Computed values

| Compound | Space group | Case | Functional | Remark | Result | expt. |
|---|---|---|---|---|---|---|
| Ag2HgSiS3Te | Cm | - | M08-SO | - | calculated E_g^dir 3.248 eV | - |
| L12 Ni3Ge | - | - | PBEsol | - | ΔE_f -0.34 eV atom⁻¹ | formation enthalpy -117 kJ/mol |
| Si2HCl5 | P2_1/c | - | r²SCAN+D3(BJ) | - | average volume per atom 26.1 Å^3/atom | - |
| RuS4 | C2/c | - | r²SCAN+D3(BJ) | - | avg. 1NN shell distance (S site) 2.059 Å | - |
| In5Ni4Fe | P4/mmm | - | SevenNet-l3i5 (machine-learned potential) | - | average volume per atom 15.7 Å^3/atom | - |
| Cd5Hg2S7 | I-4m2 | - | HSE06 | - | Debye temperature (elastic) 209.1 K | - |
| Zn2Hg2MgTe5 | C222_1 | - | HSE06 | - | ΔE_f -0.55 eV atom⁻¹ | - |
| ZnTa2O6 | P42/mnm | +1.5% biaxial strain in the (100) plane, other dimensions held | B3PW91 | - | calculated E_g 4.59 eV | unstrained ZnTa2O6 (Pbcn): band gap 4.36 eV |
| vanadium tribromide | C2/m | alternating spin-up and spin-down (100) planes | SOGGA11 | - | calculated E_g 0.00 eV | - |
| Ag2CdZn3Ga2S8 | P1 | at 8 GPa | LDA | - | directionally averaged hole effective mass (harmonic mean) 0.470 m₀ | - |
| BiNiO3 | Imma | - | OFR2 | - | average volume per atom 11.0 Å^3/atom | - |
| InSeO3F | P-1 | - | MS-B86bl | - | average electron effective mass 0.78 m₀ | - |
| tristrontium aluminate | R-3c | - | MS1 | doubtful | directionally averaged hole effective mass (harmonic mean) 2.324 m₀ | - |
| Pb3Zn5S8 | P3m1 | - | HSE06 | - | calculated E_g 0.74 eV | - |
| Ga2B2As3Sb | P3m1 | - | PBEsol | - | average volume per atom 19.0 Å^3/atom | - |
| BaHOBr | P6_3mc | with the lattice vectors of SrHOBr | HSE12 | - | calculated E_g 6.73 eV | - |
| Sn2InCu12 | I4/m | - | PET-OMAD-S (machine-learned potential) | - | compression modulus 119 GPa | - |
| MnBPb | P21/m | spins up-up-down-down | HSE06 | - | N(E) within ~0.4 eV of E_F 0.409 states/eV per atom; maximum atom-resolved spin moment 3.365 Bohr magnetons | - |
| Sn3ZnIr4Ca2 | P-4m2 | - | r²SCAN | - | ρ 10.26 g/cm^3; avg. NN distance r_NN 2.738 Å; unit cell dimension a 4.320 Å; cell parameter along the c axis 11.02 Å; avg. 1NN shell distance (Sn site) 2.606 Å | - |
| CdFe2Ti | P4/mmm | - | MACE-MPA-0 (machine-learned potential) | - | ΔE_f 0.14 eV atom⁻¹ | - |
| Al2CoMn | P4/mmm | - | HLE17 | - | N(E) within ~0.2 eV of E_F 0.533 states/eV per atom; average v_F 4.631 10⁵ m/s; near-E_F spin polarization -25.43 %; maximum atom-resolved spin moment 3.204 Bohr magnetons | - |
| Fe6SiN2 | P-31m | at a pressure of 15 GPa | optB86b-vdW | - | N(E) within ~0.2 eV of E_F 1.021 states/eV per atom; near-E_F spin polarization -35.53 %; maximum atom-resolved spin moment 1.244 Bohr magnetons | - |
| FeNb4Zr2As2 | Amm2 | - | HSE06 | - | N(E) within ~0.2 eV of E_F 0.343 states/eV per atom | - |
| AlFe4Co8Si3 | Pm-3m | +3% equibiaxial strain in (001) | r²SCAN | - | net magnetization 1.44 μB/atom | - |
| Sn2Cu5Ni | Pmm2 | - | SevenNet-l3i5 (machine-learned potential) | - | average volume per atom 14.1 Å^3/atom | - |
| Ga7InSe7S | P3m1 | at a pressure of 3 GPa | PET-OMat-S+D3(BJ) (machine-learned potential) | - | average volume per atom 22.9 Å^3/atom | - |
| barium titanium trisulfide | Pm-3m | - | MACE-MPA-0 (machine-learned potential) | - | compression modulus 66 GPa | BaTiS3 (P63/mmc): bulk modulus 55.4 GPa (powder, synchrotron XRD in a diamond anvil cell) |
| NiHfSi2 | Cmcm | - | MACE-MPA-0 (machine-learned potential) | - | lowest optical phonon frequency at Γ (imaginary shown as negative) 84.05 cm^-1 | - |
| Hg5Se3Te2 | Imm2 | at 4 GPa | r²SCAN | - | unit cell dimension a 4.389 Å; unit-cell edge length b 21.88 Å; cell parameter along the c axis 6.152 Å; ρ 8.406 g/cm^3; avg. NN distance r_NN 2.628 Å; shortest Hg–X distance (X in the first shell) 2.582 Å | - |
| PbC2O4 | C2/c | +0.8% biaxial strain in the (010) plane | rev-vdW-DF2 | - | average volume per atom 13.4 Å^3/atom | - |
| In2PAs | P4/mmm | - | HSE06 | - | calculated E_g 0.00 eV | - |
| ScBiFe2O6 | R3 | spins ferromagnetic | r²SCAN+rVV10 | - | net magnetization 1.00 μB/atom | - |